First-principles data

PBEsol run on α-tungsten(VI) oxide [P4/nmm], strained +1.5% in shear between [001] and [110] (remark: without LO-TO splitting) finished: highest Γ-point phonon frequency = 1034 cm-1
PBEsol run on LaCsO2 [R-3m] (remark: without LO-TO splitting) finished: highest Γ-point phonon frequency = 410 cm-1
HSE06 run on LaPtSi3 [I4mm], on the lattice of LaPtGe3 (remark: without LO-TO splitting) finished: highest Γ-point phonon frequency = 342 cm-1
PBEsol run on NiNb [Cmcm] (remark: without LO-TO splitting) finished: highest Γ-point phonon frequency = 279 cm-1
r2SCAN+D3(BJ) run on ZrOHI [R-3m], at 8 GPa (remark: without LO-TO splitting) finished: highest Γ-point phonon frequency = 1360 cm-1
PET-OMAD-S (machine-learned potential) run on KScTe2 [P-3m1] (remark: without LO-TO splitting) finished: highest Γ-point phonon frequency = 243 cm-1
PBEsol run on ordered GeS0.8Te0.2 [C2/m] (remark: without LO-TO splitting) finished: highest Γ-point phonon frequency = 224 cm-1
PET-OMAD-S (machine-learned potential) run on CuYSrS3 [Cmcm] (remark: without LO-TO splitting) finished: highest Γ-point phonon frequency = 304 cm-1
HSE06 run on SnZn2Ti [P4/mmm] (remark: without LO-TO splitting) finished: highest Γ-point phonon frequency = 260 cm-1
PBEsol run on TlLiNa2I4 [Cmmm], -0.5% isotropic strain within the (010) plane (remark: without LO-TO splitting) finished: highest Γ-point phonon frequency = 207 cm-1
PBEsol run on Hg3BeS2Se2 [Fmm2], -2% isotropic strain within the (001) plane (remark: without LO-TO splitting) finished: highest Γ-point phonon frequency = 526 cm-1
PET-OMat-S (machine-learned potential) run on Ca2BaBr6 [P-31m] (remark: without LO-TO splitting) finished: highest Γ-point phonon frequency = 198 cm-1
PBEsol run on stannite CZGS, uniaxially strained by +0.8% along [001] (remark: without LO-TO splitting) finished: highest Γ-point phonon frequency = 367 cm-1
rVV10 run on Sn2Te3 [R-3m] (remark: without LO-TO splitting) finished: highest Γ-point phonon frequency = 146 cm-1
PBEsol run on ordered In1.5Al0.5Se3 [R3], lattice parameters set to In3AlS6 values (remark: without LO-TO splitting) finished: highest Γ-point phonon frequency = 366 cm-1
PBEsol run on Mg3HgSTe3 [Amm2] (remark: without LO-TO splitting) finished: highest Γ-point phonon frequency = 318 cm-1
r2SCAN+D3(BJ) run on HfTeH2 [R-3m], lattice parameters set to HfSeH2 values (remark: without LO-TO splitting) finished: highest Γ-point phonon frequency = 1404 cm-1
PET-OMAD-S (machine-learned potential) run on Cr3Si [Pm-3n] (remark: without LO-TO splitting) finished: highest Γ-point phonon frequency = 419 cm-1
r2SCAN run on AlGa4BN6 [R3], +2% [0001] uniaxial strain, lateral dimensions fixed (remark: without LO-TO splitting) finished: highest Γ-point phonon frequency = 777 cm-1
LDA run on selenium [Cmme] (remark: without LO-TO splitting) finished: highest Γ-point phonon frequency = 376 cm-1; vs expt.: Se (trigonal, P3121): highest zone-centre phonon 233 cm⁻¹ (vibrational spectroscopy)
PBEsol run on Al3AgLa3Ge2 [P-62m] (remark: without LO-TO splitting) finished: highest Γ-point phonon frequency = 258 cm-1
EAM (force field) run on CuCo3 [P4/mmm] (remark: without LO-TO splitting) finished: highest Γ-point phonon frequency = 310 cm-1
PBEsol run on TiLa2MgO6 [R-3] (remark: without LO-TO splitting) finished: highest Γ-point phonon frequency = 719 cm-1; vs expt.: TiLa2MgO6 (P21/c): highest zone-centre phonon 722.2 cm⁻¹ (powder, Raman)
r2SCAN+D3(BJ) run on PtSn3S6Se2 [P3m1], uniaxially strained by -2.4% along [11-20] (remark: without LO-TO splitting) finished: highest Γ-point phonon frequency = 367 cm-1